InGaAlP3 [Cm], Cm order with 57% unlike pairs
functional: PET-OMAD-S+D3(BJ) (machine-learned potential)
mean atomic volume: 21.3 Å3/atom

TiZr2HfS8 [P-4m2]
functional: PBE
directional harmonic mean hole mass ⟨1/mh*⟩⁻¹: 0.301 m₀

InGa3As2Sb2 [Amm2], +1.5% biaxial strain in the (010) plane
functional: r2SCAN
mean atomic volume: 27.8 Å3/atom

Al2In2AsSb3 [Imm2], at 0.5 GPa
functional: r2SCAN
mean atomic volume: 24.8 Å3/atom

fluorite-type cobalt disilicide, at 15 GPa
functional: r2SCAN
remark: without LO-TO splitting
highest Γ-point phonon frequency: 396 cm^-1

Ge3SiO8 [Cmmm], ε_biax = +3% in the (001) plane
functional: GW (G0W0@PBE)
computed Eg: 4.13 eV

yttrium tantalate [P-4m2]
functional: MACE-MPA-0 (machine-learned potential)
remark: without LO-TO splitting
highest Γ-point phonon frequency: 655 cm^-1
experimental value: YTaO4 (C2/c): highest zone-centre phonon = 825 cm⁻¹ (powder, Raman at room temperature)

AlGaAsSb [P3m1]
functional: PET-MAD-S 1.6 (machine-learned potential)
frequency of the lowest Γ-point optical mode (negative values denote imaginary frequencies): 61.56 cm^-1

Al5Sb3Bi2 [R3m]
functional: PBE
directional harmonic mean hole mass ⟨1/mh*⟩⁻¹: 0.066 m₀

As2OTe2 [P4/nmm]
functional: MACE-MPA-0 (machine-learned potential)
frequency of the lowest Γ-point optical mode (negative values denote imaginary frequencies): -245.6 cm^-1

YCI, nanosheet, uniaxially strained by +1.5% along a shortest lattice vector
functional: PBEsol
lateral strain ε_lat (in-plane): -0.236 %

PtNbSe2Te2 [Pm]
functional: r2SCAN+D3(BJ)
density of states N(E) averaged over approximately EF ± 0.2 eV: 0.516 states/eV per atom

Sn4Pb2S3Se3 [P2/m]
functional: PBE
E_f: -0.47 eV per atom

SiSn [Cm], +1.5% biaxial strain in the (001) plane
functional: r2SCAN
energy relative to the unstrained structure: 4.614 meV per atom
direction-averaged in-plane stress σip (positive for tension): 1.799 GPa

ZrHf3O8 [Pmm2]
functional: MACE-MPA-0+D3(BJ) (machine-learned potential)
mean atomic volume: 11.2 Å3/atom

indium(I) iodide, nanosheet
functional: HSE06
E_vac − E_CBM: 2.49 eV

hexagonal YGaO3 [P63cm]
functional: SevenNet-l3i5 (machine-learned potential)
bulk elastic modulus: 156 GPa

VZr2HfN2 [Amm2]
functional: PBEsol
mean atomic volume: 14.2 Å3/atom

PtSSe, sheet
functional: GFN1-xTB (tight binding)
frequency of the lowest Γ-point optical mode (negative values denote imaginary frequencies): 173.7 cm^-1

Pb3GeSn2 [Imm2], +1.5% biaxial strain in the (010) plane
functional: PBEsol
mean atomic volume: 36.5 Å3/atom

SrZrC2I2 [Cm], +0.8% biaxial strain in the (001) plane
functional: PBE+D3(BJ)
mean atomic volume: 24.5 Å3/atom

Mn2Tl3Na11O9 [P3]
functional: r2SCAN
largest local spin magnetic moment μ_spin: 4.360 Bohr magnetons

BaHF [F-43m]
functional: HSE06@PBE
computed Eg: 4.88 eV

Al3N2Sb [P3m1]
functional: PBE
E_f: -0.72 eV per atom